## NaC (sodium carbide) [No. 142], (110) face, film thickness 9.5 Å
PBEsol results
mean distance to the nearest neighbour: 1.889 Å
distance between the film's outermost nuclei: 8.032 Å
shortest distance between two atoms: 1.260 Å

## ordered Ge0.375Si0.625 [No. 6], neutral native silicon interstitial, Ge-rich case, periodic cell with 32 atoms
PET-OMat-S (machine-learned potential) results
formation energy: 3.46 eV

## MoFe3 [No. 194]
PBEsol results
density of states within about 0.4 eV of the Fermi level: 1.249 states/eV per atom
spin polarisation near the Fermi level: -17.68 %
largest spin moment on one atom: 0.409 μB

## Rh (metallic rhodium), (001) face, film thickness 17.2 Å
WC results
work function: 5.20 eV
experiment: Rh (fcc, Fm-3m): work function = 4.8 eV (photoelectric)

## MgZnO2 [P3m1], (11-20) surface, 6.5 Å film
PBEsol results
ionization potential: 5.81 eV

## γ-TaNO, (001) face, film thickness 19.2 Å
PBE results
remark: doubtful: it includes the strain energy of another functional's geometry
surface energy: 1.08 J/m²

## ScSbSeTe2 [No. 160], two-dimensional structure, 2-layer stack
PBE+D3(BJ) results
remark: doubtful
work function: 5.64 eV

## In3P2As [No. 8]
GFN1-xTB (tight binding) results
bulk modulus: 62 GPa

## Ni2Cu3 [No. 139], (110) face, film thickness 3.5 Å
r2SCAN results
remark: doubtful
work function: 4.77 eV

## η-Hf3N2 [No. 166], (11-20) face, film thickness 11.2 Å
r2SCAN results
surface energy: 2.66 J/m²

## ordered Hf0.5Zr0.5S2 [No. 12], two-dimensional structure, 1L
LDA results
calculated smallest direct gap: 0.980 eV

## Zn15P2S13 [No. 1], far configuration
PBE results
shortest distance between the two P atoms: 7.374 Å

## silver subfluoride (Ag2F)
LDA results
density of states within about 0.4 eV of the Fermi level: 0.122 states/eV per atom

## GaS (gallium(II) sulfide) [No. 166], two-dimensional structure, 1L
r2SCAN results
calculated smallest direct gap: 3.125 eV
experiment: GaS (3-layer polytype, R-3m): band gap = 2.55 eV (film, room-temperature photoluminescence)

## IrAgCuAl9 [No. 99], neutral iridium antisite on the aluminum site (next to 4 Ag and 8 Al), 24-atom supercell
PBEsol results
mean outward shift of the defect site's first shell of neighbours: -0.065 Å
largest shift of a host atom: 0.194 Å

## TiSnSe4 [No. 156], gallium-on-titanium substitution, 1-in-4 replacement
PBE+D3(BJ) results
lattice constant a: 3.724 Å
lattice constant c: 11.70 Å
mean distance from the doped site to its 6 nearest neighbours: 2.625 Å
change in volume per atom: -0.483 %